When SiO2 [Ibam, No. 72] is calculated with hybrid DFT (HSE06), the cell parameter a is 5.017 Å, the b-axis lattice constant is 10.91 Å, the c-axis length is 8.952 Å, the D_calc is 2.443 g/cm3 and the nearest-neighbor distance averaged over all atoms is 1.609 Å. Experiment gives SiO2 (α) a density of 2.6 g/cm³. We ran DFT-PBEsol on Zn2HgSeTe2 [Cm, No. 8] and found that its lowest optical phonon frequency at Γ (imaginary shown as negative) is 31.22 1/cm. We ran MACE-MPA-0 (machine-learned potential) on Nb5Zn [Cmmm, No. 65] and found that its lowest optical phonon frequency at Γ (imaginary shown as negative) is 80.64 1/cm. When ScNi5Al4 [P4/mmm, No. 123] is calculated with r2SCAN+rVV10, the mean atomic volume is 12.4 Å^3/atom. When CoPdCu2N [P4/mmm, No. 123] (-1.5% biaxial strain in the (001) plane) is calculated with AM05 (remark: doubtful), the electronic DOS in a window of about ±0.2 eV centered on the Fermi energy is 0.684 states/eV per atom and the E_strained − E_unstrained is 5.235 meV per atom. We ran DFT (r2SCAN) on BaAuPb3 [I4mm, No. 107] and found that its electronic DOS in a window of about ±0.2 eV centered on the Fermi energy is 0.341 states/eV per atom. We ran DFT (r2SCAN) on Ba4PBiO [I4mm, No. 107] and found that its formation enthalpy is -1.70 eV per atom. We ran hybrid DFT (HSE06) on LaCdAsO [P4/nmm] (on the lattice of LaZnAsO) and found that its theoretical band gap Eg is 1.98 eV. We ran hybrid DFT (HSE06) on RhAuSn2 [P-3m1] (on the lattice of NiAuSn2) and found that its electronic DOS in a window of about ±0.2 eV centered on the Fermi energy is 0.321 states/eV per atom and its Fermi velocity averaged over the Fermi surface is 11.41 10⁵ m/s. We ran MACE-MPA-0 (machine-learned potential) on BaSrPdO2Se [I4/mmm, No. 139] and found that its mean atomic volume is 20.3 Å^3/atom. We ran MS1 on TaTiZnGa [I-4m2, No. 119] and found that its mean atomic volume is 15.4 Å^3/atom. We ran DFT-PBEsol on Sr2ZnO2I2 [C2/m, No. 12] and found that its static εr is 12.1. When Mn2Mo [I4/mmm, No. 139] is calculated with DFT-PBEsol, the mean atomic volume is 12.4 Å^3/atom. We ran DFT-PBEsol on Ti2VSi6 [C222, No. 21] and found that its θD^el is 781.8 K. We ran DFT (r2SCAN) on Rb4LiI5 [R-3m, No. 166] and found that its D_calc is 3.585 g/cm3, its nearest-neighbor distance averaged over all atoms is 3.540 Å, its cell parameter a is 4.986 Å, its c-axis length is 63.47 Å and its mean distance between the rubidium site and the 6 closest atoms is 3.656 Å. We ran DFT (r2SCAN) on CoFe2Cu2 [P2/m, No. 10] and found that its net magnetic moment μ is 1.53 μB/atom. When Zn2Sn2Sb3P [C2, No. 5] is calculated with DFT-PBEsol, the mean atomic volume is 28.6 Å^3/atom. We ran mBJ on BaHfPb2O6 [P4mm] (remark: doubtful) and found that its hole effective mass mh* harmonically averaged over directions is 0.674 m₀. We ran HISS on La2NiZnSi2 [Pmm2] (on the lattice of Y2NiZnSi2) and found that its electronic DOS in a window of about ±0.2 eV centered on the Fermi energy is 0.407 states/eV per atom. We ran DFT (r2SCAN) on AlGaSe5 [I-4, No. 82] (at 0.5 GPa) and found that its cell parameter a is 7.352 Å, its c-axis length is 6.410 Å, its D_calc is 4.711 g/cm3, its nearest-neighbor distance averaged over all atoms is 2.455 Å, its distance from aluminum to the closest atom in its first coordination shell is 2.417 Å and its longest Al bond length in the first coordination shell is 2.417 Å. We ran SevenNet-0 (machine-learned potential) on Nb8Hf [I4/mmm, No. 139] (on the lattice of Nb8V) and found that its lowest optical phonon frequency at Γ (imaginary shown as negative) is 69.72 1/cm. We ran r2SCAN+SOC on TiPtCu [P-6m2, No. 187] and found that its electronic DOS in a window of about ±0.2 eV centered on the Fermi energy is 0.910 states/eV per atom and its Fermi velocity averaged over the Fermi surface is 4.102 10⁵ m/s. When wurtzite ZnS is calculated with DFT-PBEsol, the mean atomic volume is 19.2 Å^3/atom. In the lab, ZnS (P63mc) shows a volume of 19.81 Å³/atom (diffraction). We ran optB88-vdW on SnReS4 [R3m, No. 160] and found that its theoretical band gap Eg is 0.00 eV. We ran r2SCAN+rVV10 on Sn2ZrSe5Te [Cm, No. 8] (remark: doubtful: it includes the strain energy of another functional's geometry) and found that its formation enthalpy is -0.72 eV per atom. We ran AM05 on Rb2YScSe4 [P2/m, No. 10] (+2.4% uniaxial strain along [001], other dimensions held) and found that its E_strained − E_unstrained is 3.954 meV per atom and its uniaxial stress σ (positive in tension) is 1.704 GPa. We ran PET-MAD-S 1.6 (machine-learned potential) on In5AlP4As2 [P3m1] (+0.8% biaxial strain in the (0001) plane) and found that its lowest optical phonon frequency at Γ (imaginary shown as negative) is 32.52 1/cm. We ran PBE0 on anatase HfO2 (+2% uniaxial strain along [001]) and found that its theoretical band gap Eg is 6.96 eV. When unstrained HfO2 (phase not stated) is measured, the band gap is 5.68 eV (approximate value). We ran hybrid DFT (HSE06) on InAlPAs [Pmm2, No. 25] (-1.2% biaxial strain in the (010) plane) and found that its theoretical lowest direct band-gap energy E_dir is 1.879 eV. When NiSi2 [Pnnm, No. 58] is calculated with DFT-PBEsol, the electronic DOS in a window of about ±0.4 eV centered on the Fermi energy is 0.318 states/eV per atom. We ran PET-OMat-S (machine-learned potential) on MgHgS2 [I-42d, No. 122] and found that its lowest optical phonon frequency at Γ (imaginary shown as negative) is 36.83 1/cm, its average lattice thermal conductivity at 300 K is 1.218 W/(m K), its phonon thermal conductivity perpendicular to the c-axis at 300 K is 1.210 W/(m K), its c-axis phonon thermal conductivity κph at T = 300 K is 1.235 W/(m K) and its average lattice thermal conductivity of the isotopically pure crystal at 300 K is 1.238 W/(m K). When MgRhZnGa [F-43m, No. 216] is calculated with PET-OMAD-S (machine-learned potential), the formation enthalpy is -0.33 eV per atom.